Simulation summary

formula  symmetry  system  theory  compression modulus [GPa]  experiment
Zn2PBr  R3m  -  PBE+D3(BJ)  37  -
SrSeO$_3$  P2$_1$/m  -  GGA-PBEsol  56  -
WZrS$_4$  Pc  -  GFN1-xTB (tight binding)  66  -
Sr$_2$NaSiCl  P4mm  -  PET-MAD-S 1.6 (machine-learned potential)  18  -
MnNi2Si  Fm-3m  -  r²SCAN  195  -
Ba2Te3  I41md  -  GGA-PBE  24  -
TaSi5C6  P31m  -  PET-OMat-S (machine-learned potential)  198  -
Sr2ScNbO6  P4/mmm  -  PET-OMAD-S (machine-learned potential)  153  -
AgCuRu  P3m1  -  PET-OMat-S (machine-learned potential)  162  -
Ga$_3$PAs$_2$  Imm2  -  GFN1-xTB (tight binding)  61  -
TiTaC$_2$  P4/mmm  -  PET-OMAD-S (machine-learned potential)  271  -
SnZrCl$_8$  P2  -  PET-OMAD-S+D3(BJ) (machine-learned potential)  13  -
Al$_2$CO  F-43m  -  SevenNet-l3i5+D3(BJ) (machine-learned potential)  151  -
Heusler TaRu2Al  Fm-3m  on the lattice of MoRu2Al  r2SCAN+rVV10  307  -
MoW$_3$Si$_8$  P2/m  -  GGA-PBEsol  229  -
CaB6  Pm-3m  -  MACE-MPA-0 (machine-learned potential)  149  bulk modulus = 170 GPa (powder, synchrotron XRD in a diamond anvil cell at room temperature)